Calculations on GaVCSn in P3m1 with DFT (PBE) yield a magnetic moment per atom of 0.1 μB per atom.
Calculations on cubic double perovskite Sr2MnMoO6 with HSE06 hybrid DFT yield a maximum spin magnetic moment on a single atom of 4.014 μB. When Sr2MnMoO6 (P21/c) is measured, the ordered moment is 4.17 μB (for Mn, 1.8 K, neutron powder diffraction).
Calculations on alpha-V2O5 in Pmmn (+1.5% biaxial strain in the (100) plane) with DFT (PBE) yield a V/N of 14 Å^3/atom. When unstrained V2O5 (Pmmn) is measured, the volume is 12.80 Å³/atom (292 K, diffraction).
With Stillinger-Weber (force field), we obtain for ordered ZnS0.5Se0.5 in R3m (-1.2% uniaxial strain along [0001]) a ΔE vs. the undeformed cell of 1.080 meV per atom and a σ (uniaxial, tension positive) of -1.337 GPa.
With GW (G₀W₀@PBE), we obtain for InAl2As3 in P3m1 (+2.4% uniaxial strain along [0001], other dimensions held) a computed min. direct gap of 1.057 eV.
With DFT (PBE), we obtain for ordered InGa0.5Al1.5PN2 in P1 (+3.6% biaxial strain in the (001) plane) a m_h* (harmonic average over directions) of 0.320 m₀, a ΔE vs. the undeformed cell of 27.09 meV per atom and an average in-plane stress (tensile positive) of 7.799 GPa.
Calculations on MoSeTe in P-6m2 (+1.2% biaxial strain in the (0001) plane) with rev-vdW-DF2 yield an a-axis length of 3.457 Å, a unit cell dimension c of 13.46 Å, a density of 7.214 g/cm3, an average nearest-neighbor distance of 2.647 Å, a smallest first-neighbour distance of selenium of 2.575 Å and a distance from selenium to the furthest atom in its first coordination sphere of 2.575 Å.
With SevenNet-0 (machine-learned potential), we obtain for CuMo3 in R-3m a V/N of 15 Å^3/atom.